[r²SCAN] Ca7Sb3N2 (space group I4/mmm, No. 139): volume = 25 Å³ per atom
[r²SCAN+rVV10] (C4H4N2)(C2I2) (space group P-1, No. 2): volume = 15 Å³ per atom [observed: volume 15.73 Å³/atom (293 K, diffraction)]
[HSE06] In4Sb2Se9 (space group P-3c1, No. 165): volume = 27 Å³ per atom
[r²SCAN] LiZn2GaS4 (space group I-42m, No. 121): volume = 20 Å³ per atom
[r²SCAN+rVV10] orthorhombic indium(II) sulfide: volume = 24 Å³ per atom [observed: volume 23.29 Å³/atom (diffraction)]
[r²SCANh] Tb4O4S3 (space group Amm2, No. 38): volume = 17 Å³ per atom
[r²SCAN] Y2TiAl3 (space group R-3m, No. 166): volume = 21 Å³ per atom
[r²SCAN+rVV10] beta-lead(II) tellurite: volume = 17 Å³ per atom [observed: PbTeO3 (C2/c): volume 17.79 Å³/atom (diffraction)]
[r²SCAN] YSi3 (space group I4/mmm, No. 139): volume = 18 Å³ per atom
[r²SCAN] TiNb3S6 (space group P6322): volume = 18 Å³ per atom
[r²SCAN+rVV10] PdTeI (space group P42/mmc, No. 131): volume = 29 Å³ per atom
[r²SCAN] ordered Mg0.5Cd0.5Te (space group P-4m2, No. 115): volume = 34 Å³ per atom
[r²SCAN] Zr3AlO (space group Pm-3m): volume = 17 Å³ per atom
[r²SCAN] Ba3In2O5Te (space group P4/mmm): volume = 20 Å³ per atom
[r²SCAN] ZrTi2N2 (space group P-3m1, No. 164): volume = 12 Å³ per atom
[r²SCAN+rVV10] BaMnSe2 (space group Pnma): volume = 29 Å³ per atom